Calculated properties

When BaZnF4 in Cmc21 is calculated with DFT (r2SCAN) (remark: without LO-TO splitting), the highest Γ-point phonon frequency is 485 1/cm. When B3ScAl2N6 in P31m is calculated with PET-MAD-S 1.6 (machine-learned potential) (remark: without LO-TO splitting), the highest Γ-point phonon frequency is 1069 1/cm. When KH₂PO₃S in Cm (+0.5% (010) biaxial strain) is calculated with DFT-PBEsol (remark: without LO-TO splitting), the highest Γ-point phonon frequency is 2272 1/cm. We ran PET-OMat-S (machine-learned potential) on ZnSiN₂ in P3m1 (under biaxial strain of +2.4% in the (0001) plane, other dimensions fixed) (remark: without LO-TO splitting) and found that its highest Γ-point phonon frequency is 966 1/cm. We ran DFT-PBE on CuAu-ordered GaAlAs2 in P-4m2 (-1% biaxial strain in the (001) plane) (remark: without LO-TO splitting) and found that its highest Γ-point phonon frequency is 364 1/cm. When InBGaAl2As5 in R3m is calculated with DFT-PBEsol (remark: without LO-TO splitting), the highest Γ-point phonon frequency is 618 1/cm. We ran PW91+U on MnMgSSe in Pmm2 (remark: not the ground state; without LO-TO splitting) and found that its highest Γ-point phonon frequency is 310 1/cm. When ZnCdMg₂O₄ in Pm (under biaxial strain of +1.6% in the (001) plane, other dimensions fixed) is calculated with DFT-PBEsol (remark: without LO-TO splitting), the highest Γ-point phonon frequency is 553 1/cm. We ran PET-OMAD-S (machine-learned potential) on HfWO5 in I4mm (remark: without LO-TO splitting) and found that its highest Γ-point phonon frequency is 1019 1/cm. We ran SevenNet-l3i5 (machine-learned potential) on SnZrHf₂O₈ in P4̄m2 (remark: without LO-TO splitting) and found that its highest Γ-point phonon frequency is 664 1/cm. We ran bond-order (force field) on Cd2SeTe in P-4m2 (-0.8% biaxial strain in the (001) plane) (remark: without LO-TO splitting) and found that its highest Γ-point phonon frequency is 221 1/cm. We ran DFT (LDA) on KCdSb in P4/nmm (-1% biaxial strain in the (001) plane) (remark: without LO-TO splitting) and found that its highest Γ-point phonon frequency is 158 1/cm. We ran PET-MAD-S 1.6+D3(BJ) (machine-learned potential) on a freestanding sheet of AlCl₃ (biaxial strain ε_∥ = +2%) (remark: without LO-TO splitting) and found that its highest Γ-point phonon frequency is 478 1/cm. When NbTaC2 in P4/mmm (on the lattice of VTaC2) is calculated with DFT-PBE (remark: without LO-TO splitting), the highest Γ-point phonon frequency is 689 1/cm. We ran PET-OMat-S+D3(BJ) (machine-learned potential) on ZnHgNCl in P3m1 (remark: without LO-TO splitting) and found that its highest Γ-point phonon frequency is 558 1/cm. We ran PET-OMAD-S (machine-learned potential) on Al₅In₂As₅Sb₂ in Cm (using the Ga₂Al₅As₅Sb₂ cell parameters) (remark: without LO-TO splitting) and found that its highest Γ-point phonon frequency is 385 1/cm. When Al₅Nb₃ in Pmmm is calculated with PET-OMAD-S (machine-learned potential) (remark: without LO-TO splitting), the highest Γ-point phonon frequency is 358 1/cm. When cubic HfPbO₃ is calculated with PET-MAD-S 1.6 (machine-learned potential) (remark: without LO-TO splitting), the highest Γ-point phonon frequency is 573 1/cm. We ran DFT-PBE on cubic ZnTe (+1.6% uniaxial strain parallel to [001]) (remark: without LO-TO splitting) and found that its highest Γ-point phonon frequency is 168 1/cm. Experimentally, unstrained ZnTe (F-43m) has a highest zone-centre phonon of 176.8 cm⁻¹ (inelastic neutron scattering at room temperature). We ran MACE-MPA-0 (machine-learned potential) on Sc2InAlO6 in R3 (remark: without LO-TO splitting) and found that its highest Γ-point phonon frequency is 631 1/cm. When Ti2S3Se in P3m1 is calculated with PBE+D3(BJ) (remark: without LO-TO splitting), the highest Γ-point phonon frequency is 392 1/cm. We ran PET-MAD-S 1.6 (machine-learned potential) on YScN2 in P4/mmm (+0.8% uniaxial strain along [110]) (remark: without LO-TO splitting) and found that its highest Γ-point phonon frequency is 516 1/cm. We ran DFT-PBE on Sc4In3N7 in C2/m (-1% uniaxial strain along [010]) (remark: without LO-TO splitting) and found that its highest Γ-point phonon frequency is 553 1/cm. We ran PET-MAD-S 1.6 (machine-learned potential) on PbGe₁₁ in P3m1 (remark: without LO-TO splitting) and found that its highest Γ-point phonon frequency is 280 1/cm.